Computed values

- ilmenite cadmium metastannate in R-3, no. 148, +1.5% uniaxial strain parallel to [0001]: DFT-LDA cell volume per atom 13 Å3/atom
- Zn4Te3S in Cc, no. 9, ordered P1 structure with 42% unlike-atom pairs: PET-OMAD-S (machine-learned potential) cell volume per atom 26 Å3/atom
- Sn5S2Se2Te in Imm2, +1.5% biaxial strain in the (010) plane, other dimensions held: GGA-PBEsol ΔE vs. the undeformed cell 4.206 meV per atom, mean in-plane stress (negative in compression) 1.650 GPa
- silica in P6222, no. 180, +0.75% uniaxial strain parallel to [1-100]: r²SCAN cell volume per atom 14 Å3/atom [lab value: unstrained SiO2 (P6222): volume 13.23 Å³/atom (diffraction)]
- GaAl2P2N in P3m1, no. 156: GGA-PBE Hill shear modulus 51.06 GPa, VRH-averaged elastic modulus E 129.9 GPa, stiffness matrix element C11 158.4 GPa, stiffness matrix element C12 65.51 GPa, stiffness matrix element C13 46.59 GPa, stiffness matrix element C33 223.3 GPa
- Cd5S3Te2 in I-4m2, no. 119: PBEsol+D3(BJ) heat of formation -0.5 eV atom⁻¹
- La2BiAlO6 in P4/mmm, no. 123: r²SCAN (remark: doubtful) density of states within about 0.2 eV of the Fermi energy 0.293 states/eV per atom
- zinc-blende cadmium sulfide: PBE+D3(BJ) cell volume per atom 25 Å3/atom [lab value: volume 24.81 Å³/atom (diffraction)]
- MgZn4SeTe4 in Imm2, no. 44, -1.2% uniaxial strain parallel to [001]: GGA-PBE cell volume per atom 29 Å3/atom
- T′-phase samarium cuprate: PET-OMat-S (machine-learned potential) cell volume per atom 13 Å3/atom
- In2BSbAs2 in Imm2, no. 44, (001) plane strained biaxially by -2.25%, remaining dimensions unchanged: HSE06@PBE (remark: doubtful: the k-points may have missed a band edge, or a crossing of bands) theoretical electronic band gap 0.9 eV
- cubic calcium manganite, at 7.5 GPa: GGA-PBE maximum local spin moment 2.597 μB [lab value: CaMnO3 (perovskite, Pnma) at ambient pressure: ordered moment 2.7 μB (for Mn, 97% of Mn as Mn4+)]
- matlockite-type SrFCl, (001) plane strained biaxially by -1.2%: GGA-PBE CBM effective mass 0.46 m₀
- Mn2Sb2Fe2O9 in P21/c: PBE+U cell volume per atom 14 Å3/atom
- delafossite AgTaN2, (11-20) plane strained biaxially by -0.5%: r²SCAN (remark: doubtful) CBM effective mass 0.37 m₀
- CdBe4Se5 in I-4m2, no. 119: PET-OMat-S (machine-learned potential) minimum optical phonon frequency ω_min at the Γ point (imaginary modes negative) 50.38 cm⁻¹
- calcite (calcium carbonate): r²SCAN energy per atom referenced to the Pnma structure -12.71 meV per atom
- tin monoxide, sheet: GGA-PBEsol E_vac − E_CBM 2.5 eV
- ThPtPb in P-62m, on the lattice of ThCoPb: r²SCAN ⟨dNN⟩ 2.883 Å, average nearest-neighbor distance at the 9-coordinate Pt site 2.943 Å
- B2 NiMn in Pm-3m, no. 221: GGA-PBEsol compression modulus 176 GPa
- Be3CdO4 in Pm, no. 6, lattice fixed to that of Be3ZnO4: HSE06@PBE theoretical smallest direct gap 4.272 eV
- AlBN2 in Pmm2, no. 25, at 6 GPa: r²SCAN+rVV10 maximum first-shell N–neighbour separation r_max 1.550 Å, relative volume variation -10.69 %
- Ag3AsSe3 in R3c, no. 161, at 4.5 GPa: PET-MAD-S 1.6 (machine-learned potential) cell volume per atom 21 Å3/atom [lab value: Ag3AsSe3 (R3c) at ambient pressure: volume 23.06 Å³/atom (diffraction)]
- indium bismuthide in P63mc, no. 186: GGA-PBEsol ρ_calc 7.089 g/cm^3, ⟨dNN⟩ 2.907 Å, cell length a 4.745 Å, unit-cell edge length c 7.780 Å, minimum Bi–neighbor distance d_min 2.907 Å
- Sr2TiBiO6 in P4/mmm, no. 123: optB88-vdW density of states within about 0.2 eV of the Fermi energy 0.091 states/eV per atom
- RuCo2NiSi8 in P4/mmm, at 2 GPa: GGA-PBEsol cell volume per atom 13 Å3/atom
- zinc-blende cadmium telluride in F-43m, no. 216, lattice fixed to that of HgTe: GGA-PBE (remark: without LO-TO splitting) ω_max(Γ) 126 cm⁻¹ [lab value: unstrained CdTe (F-43m): highest zone-centre phonon 141 cm⁻¹ (Raman scattering)]
- TiMo3 in Pm-3n, no. 223: MACE-MPA-0 (machine-learned potential) Hill shear modulus 32.20 GPa, VRH-averaged elastic modulus E 91.88 GPa, stiffness matrix element C11 351.8 GPa, stiffness matrix element C12 138.4 GPa, stiffness matrix element C44 10.01 GPa
- Co3PtPd8Ni4 in R3m, no. 160: CHGNet 0.3.0 (machine-learned potential) cell volume per atom 14 Å3/atom
- TaNbC2 in R-3m, no. 166, at 5 GPa: GGA-PBE density of states within about 0.2 eV of the Fermi energy 0.337 states/eV per atom, mean Fermi velocity ⟨vF⟩ 7.507 10⁵ m/s, H − H(P-6m2) -228.1 meV per atom
- V6SnSb in Pm-3, no. 200: GGA-PBE heat of formation -0.1 eV atom⁻¹
- NiTi in P21/m, no. 11, (010) plane strained biaxially by -1.5%: MEAM (force field) (remark: doubtful: it relaxed to a cell whose proportions differ from the given one's by over 8%) minimum optical phonon frequency ω_min at the Γ point (imaginary modes negative) 199.2 cm⁻¹